Computed values

compound; space group; case; theory; result; experimental value
ZnIn2Se4 (zinc indium selenide); Amm2, No. 38; -; HSE; calculated least direct gap 1.02 eV; ZnIn2Se4 (alloy, I-42m): smallest direct gap = 1.82 eV
NaBaCoH6 (sodium barium cobalt hydride); F-43m, No. 216; -; HSE; calculated least direct gap 4.41 eV; -
baddeleyite-type NbON; P21/c; -; HSE; calculated least direct gap 2.86 eV; NbON (P21/c): band gap = 2.1 eV (film)
BiNbO4 (bismuth niobium oxide); Cmc2_1, No. 36; -; HSE; "calculated least direct gap 3.98 eV; calculated band gap with spin-orbit coupling 3.54 eV; density 7.25 g/cm³; energy above competing phases 27 meV/atom"; "BiNbO4 (phase not stated): band gap = 2.6 eV, density = 7.297 g/cm³ (from XRD lattice parameters); BiNbO4 (P-1): optical gap = 3.36 eV (at an unstated temperature, by diffuse reflectance, on a polycrystal)"
GaNbCl6; R-3; -; HSE; calculated least direct gap 2.21 eV; -
Ca(OH)F; P2_13, No. 198; -; HSE; calculated least direct gap 7.40 eV; -
BeCN2; Fmm2, No. 42; -; HSE; calculated least direct gap 5.22 eV; -
Mo2AsPTe2; P6_3mc, No. 186; no spin; r2SCAN+D4; calculated least direct gap 0.78 eV; -
NaBF4; P6_222, No. 180; -; r2SCAN+rVV10; calculated least direct gap 8.76 eV; -
TlAlF4 (thallium aluminum fluoride); P4/mmm, No. 123; -; HSE; calculated least direct gap 5.51 eV; -
Ca(OH)I; P6_3mc, No. 186; -; r2SCAN+rVV10; calculated least direct gap 3.88 eV; -
ZnC4O4; I-4, No. 82; -; r²SCAN; calculated least direct gap 3.13 eV; -